Calculated properties

GLLB-SC gives C6H18Cl2N2Pd in C2/m a calculated bandgap energy of 3.90 eV.
MS0 predicts that C22H12S4 in P-1 (under 1 GPa pressure) has a calculated bandgap energy of 1.86 eV.
GW (G0W0@PBE) gives SnSi2O6 in C2 a calculated bandgap energy of 6.09 eV.
GAM predicts that Cs2InF5 in P4/mmm (under biaxial strain of +0.75% in the (001) plane) has a calculated bandgap energy of 5.03 eV.
LDA gives CoGaAl2 in Cmcm a calculated bandgap energy of 0.00 eV.
HSE06 gives fcc elemental gallium a calculated bandgap energy of 0.00 eV. When Ga (Cmce) is measured, the band gap is 0 eV (a metal, no gap).
HSE06 gives VIrCoGa in F-43m (remark: doubtful) a calculated bandgap energy of 0.85 eV.
PBEsol gives a two-dimensional crystal of GeBiSbTe4 a calculated bandgap energy of 0.35 eV.
HSE06 predicts that CsNaInBi in R3m has a calculated bandgap energy of 0.70 eV.
BLYP predicts that BaMnAs in P4/nmm (under 4.5 GPa pressure) (remark: doubtful: it relaxed to a cell whose proportions differ from the given one's by over 8%) has a calculated bandgap energy of 0.00 eV.
HSE06 gives C24H56BiI9N4 in P-1 a calculated bandgap energy of 2.89 eV. As measured, it has an optical gap of 1.58 eV (absorption onset).
r²SCAN gives Cd2AsN3 in Cmc2_1 (in the unit cell of Mg2AsN3) a calculated bandgap energy of 1.56 eV.
LDA predicts that cubic perovskite caesium manganese chloride (under biaxial strain of +3% in the (001) plane) has a calculated bandgap energy of 1.93 eV.
HSE06+D3 gives C7H7NO2Se4 in P2_1/c a calculated bandgap energy of 2.23 eV.
PBEsol predicts that Sc3FeO6 in Cmc2_1 (collinear AFM, moments changing sign from one (001) plane to the next) has a calculated bandgap energy of 1.23 eV.
HSE06 predicts that Ta2IrNi8 in C2/m has a calculated bandgap energy of 0.00 eV.
PBEsol+DMFT gives NiAl2 in Fm-3m (on the lattice of PdAl2) a calculated bandgap energy of 0.00 eV.
LDA gives PbMgSe2 in Pmmn (shear strain of +4.5% between the [010] and [100] directions) a calculated bandgap energy of 0.75 eV.
HSE06 gives NaYbSe2 in P6_3/mmc (remark: 4f levels left out) a calculated bandgap energy of 2.74 eV. In the lab, NaYbSe2 (R-3m) shows a band gap of 1.9 eV (optical absorption).
DD-PBE0 predicts that C6H4INO in P2_1 has a calculated bandgap energy of 2.54 eV.
HSE06 predicts that CoCu5 in Cmmm (under 5 GPa pressure) has a calculated bandgap energy of 0.00 eV.
HSE06 gives α-calcium difluoride a calculated bandgap energy of 9.35 eV. Measurements on CaF2 (Fm-3m) find a band gap of 12.0 eV.
GW (G0W0@r2SCAN) predicts that C2ClNO in P-1 has a calculated bandgap energy of 6.77 eV.
HSE06 predicts that NaKSe in Cmme has a calculated bandgap energy of 1.97 eV.